| Compound | Space group | Case | Theory | Remark | Average volume per atom [Å³ per atom] | lab value |
|---|---|---|---|---|---|---|
| cubic perovskite BaTiO3 | - | - | PBEsol | - | 12.6 | volume = 12.86 Å³/atom (diffraction) |
| ordered Ge0.5Si0.5O2 | P321 | P321-type order, 25% pairs of dissimilar atoms | PBEsol | - | 16.8 | - |
| Y2O3 | R-3c | - | MS2 | - | 14.5 | Y2O3 (Ia-3): volume = 14.87 Å³/atom (diffraction) |
| SrSnTi2O6 | P4/mmm | under 4 GPa pressure | PBEsol | - | 11.6 | - |
| CaPbAl4Te8 | P422 | - | PBE | - | 32.6 | - |
| ordered InAs0.5P0.5 | P-4m2 | +2.4% (001) biaxial strain | PBEsol | - | 27.3 | - |
| Cd2Hg2STe3 | Pm | +1.2% (100) biaxial strain | PBEsol | - | 32.2 | - |
| Ga2AlBN4 | Pm | -2% biaxial strain in the (001) plane | SevenNet-0 (machine-learned potential) | - | 9.6 | - |
| SbVSe4 | P6_3/mmc | - | PBE+D3(BJ) | - | 22.0 | - |
| matlockite-type CaFCl | - | - | PBEsol | - | 16.7 | volume = 17.23 Å³/atom (diffraction) |
| SrPbHf2O6 | Amm2 | -0.8% uniaxial deformation along [010] | PET-OMat-S+D3(BJ) (machine-learned potential) | - | 13.8 | - |
| SrMn2VO6 | C2/m | - | PBE+U | - | 12.4 | - |
| Y3Sc3InN7 | R3m | - | LDA | - | 12.5 | - |
| 33R-SiC | - | - | PET-OMAD-S (machine-learned potential) | - | 10.4 | SiC (P3m1): volume = 10.34 Å³/atom (diffraction) |
| Rh5B4 | P6_3/mmc | +2.4% (10-10) biaxial strain | PBEsol | - | 10.8 | unstrained Rh5B4 (P63/mmc): volume = 10.72 Å³/atom (diffraction) |
| HfTiMoN3 | P3m1 | -3% biaxial strain in the (11-20) plane | PBEsol | - | 9.9 | - |
| Pb2Rh | I4/mcm | - | PBEsol | - | 21.6 | volume = 21.64 Å³/atom (diffraction) |
| α-NaS | P-62m | under 2 GPa pressure | LDA | - | 20.0 | NaS (R-3m) at ambient pressure: volume = 26.23 Å³/atom (diffraction) |
| ordered PtGe0.5Si0.5 | Pmma | - | PET-OMat-S (machine-learned potential) | - | 15.8 | - |
| Al3PAs2 | P3m1 | -1.2% (0001) biaxial strain | r2SCAN | - | 21.7 | - |
| Fe | Fm-3m | - | PBEsol | doubtful | 9.9 | volume = 11.58 Å³/atom (diffraction) |
| TiTaCoAl3 | Amm2 | - | PBE | - | 15.1 | - |
| L10 TiGa | - | +1.2% uniaxial deformation along [001] | MACE-MPA-0 (machine-learned potential) | - | 15.8 | - |
| PdPtAsI | P3m1 | - | SevenNet-0 (machine-learned potential) | - | 21.4 | - |
| ordered Hf0.5Zr0.5O2 | Pc | +1.5% (001) biaxial strain | PBE | - | 12.0 | - |
| TiNb2N3 | I4/mmm | +1% uniaxial deformation along [110] | PET-OMat-S (machine-learned potential) | - | 10.7 | - |
| W2AuAl5 | P4/mmm | - | PET-MAD-S 1.6 (machine-learned potential) | - | 15.3 | - |
| BN | Fmm2 | - | LDA | - | 8.8 | BN (F-43m): volume = 5.91 Å³/atom (diffraction) |
| AgIn | P-3m1 | - | PET-OMat-S (machine-learned potential) | - | 21.8 | - |
| NaCl-type LaTe | - | +1.5% (110) biaxial strain | PBEsol | - | 33.1 | unstrained LaTe (Fm-3m): volume = 33.22 Å³/atom (diffraction) |
| A15 V3Al | - | - | PBEsol | - | 13.4 | - |
| SiO2 | C2 | - | non-SCC DFTB (tight binding) | - | 16.2 | SiO2 (P3221): volume = 12.57 Å³/atom (diffraction) |